Simulation summary

Gd5Si3 (space group P63/mcm) by RPBE -> spin moment of gadolinium 7.20 μB
chalcopyrite CuInTe$_2$ by r²SCAN+rVV10 -> unit-cell edge length a 6.199 Å, c 12.415 Å [experiment: a = 6.179, c = 12.36 Å]
EuIrGe$_3$ (space group I4mm) by revPBE -> formation energy -0.6 eV per atom
CrS (space group C2/c) by HSEsol -> spin moment of chromium 3.36 μB [experiment: ordered moment = 3.4 μB (for Cr, 77 K)]
Ba8Sn4S15 (space group Pca21) by revPBE -> formation energy -1.4 eV per atom
Cr2GeC MAX phase (space group P63/mmc) by PBEsol -> formation energy -0.2 eV per atom
Sr2CuO2Br2 (space group I4/mmm), on the r2SCAN+D4 structure by HSE06 (remark: on the structure from r²SCAN+D4, of the electrons alone, at long wavelengths) -> index of refraction (n) 1.98, n$_{max}$ − n$_{min}$ 0.131
CdI2-type VCl$_2$ by PBE+D3 -> V/N 20 Å3/atom
Li$_2$B$_4$O$_7$ (space group I4$_1$cd) by vdW-DF3-opt2 -> incompressibility 40 GPa
Rb$_2$AgVS$_4$ (space group Fddd) by HSE06+D3 -> V/N 26 Å3/atom [experiment: volume = 28.16 Å³/atom (diffraction)]
Heusler Ru$_2$MnGe by r²SCAN+D3 -> spin moment of manganese 3.35 μB [experiment: ordered moment = 3.8 μB (for Mn, neutron diffraction)]
calomel (HgCl) by vdW-DF2 -> V/N 31 Å3/atom [experiment: volume = 27.35 Å³/atom (diffraction)]
chiolite (Na$_5$Al$_3$F$_{14}$) by revTPSS -> unit-cell edge length a 7.068 Å, c 10.526 Å [experiment: a = 7.019, c = 10.41 Å (chiolite)]
CoFe$_2$O$_4$ (space group Imma) by r²SCAN0 -> formation energy -2.0 eV per atom [experiment: CoFe2O4 (cubic, Fd-3m): formation enthalpy = -1088.7 kJ/mol (298 K)]
beta-K2SO4-type Tl$_2$SeO$_4$ by optB88-vdW -> V/N 19 Å3/atom [experiment: volume = 18.91 Å³/atom (diffraction)]
fluorite-type CoSi$_2$ by B3LYP -> Debye temperature T$_D$ 498 K [experiment: Debye temperature = 510 K]
monazite EuPO$_4$ by HSE06+D3 -> spin moment of europium 5.91 μB
cubic KCoF$_3$ by LAK -> spin moment of cobalt 2.62 μB [experiment: ordered moment = 3.33 μB (powder, for Co, neutron diffraction)]
Pd2HfGa (space group Fm-3m) by vdW-DF2 -> V/N 18 Å3/atom
ilmenite NiTiO$_3$ (space group R$\bar{3}$) by B3LYP -> ion-clamped dielectric constant 5.27
C15 NbCo$_2$ (space group Fd$\bar{3}$m) by BLYP -> V/N 13 Å3/atom [experiment: volume = 12.95 Å³/atom (diffraction)]
RuIn$_3$ (space group P4$_2$/mnm) by vdW-DF-cx -> P-wave velocity 4.45 km/s, transverse sound velocity v$_t$ 2.51 km/s, Debye temperature T$_D$ 294 K [experiment: Debye temperature = 258 K (single crystal, calorimetric, specific heat)]
TlPbI3 (space group Cmcm) by r²SCAN+D3 -> unit-cell edge length a 4.629 Å, b lattice parameter 15.022 Å, c 11.832 Å [experiment: a = 4.625, b = 14.885, c = 11.857 Å (diffraction, on the paper's own axes)]
NaYTe$_4$O$_{10}$ (space group P4$_2$/nbc) by HSEsol -> formation energy -1.6 eV per atom
cubic TlMnCl$_3$ by vdW-DF3-opt2 -> V/N 24 Å3/atom
BaV$_2$O$_6$·H$_2$O (space group P2$_1$2$_1$2$_1$) by B3LYP (remark: it relaxed far from the starting structure) -> theoretical bandgap 5.1 eV
Nd$_3$Ni$_{13}$B$_2$ (space group P6/mmm) by BEEF-vdW (remark: 4f moments left out) -> net magnetization 0.1 μB per atom [experiment: Nd3Ni13B2 (phase not stated): saturation moment per atom = 0.381 μB (4.2 K, at 9 T)]
In (space group I4/mmm) by r²SCAN+D4 -> V/N 26 Å3/atom [experiment: volume = 25.49 Å³/atom (diffraction)]
orthorhombic perovskite NaMgF$_3$ by revTPSS -> formation energy -3.2 eV per atom [experiment: formation enthalpy = -1702 kJ/mol, or -3.527 eV/atom (powder, 298 K, precipitation calorimetry)]
Ba$_3$InS$_4$Cl (space group I4/mcm) by r2SCAN -> V/N 28 Å3/atom [experiment: volume = 27.93 Å³/atom (296 K, diffraction)]
Nd2Zr2O7 (space group Fd-3m) by HSE06 (remark: the highest polar mode's) -> TO phonon frequency at Γ 503 cm-1
CoCO3 (space group R-3c) by PBEsol -> unit-cell edge length a 4.614 Å, c 14.618 Å [experiment: a = 4.662, c = 14.963 Å (calcite type)]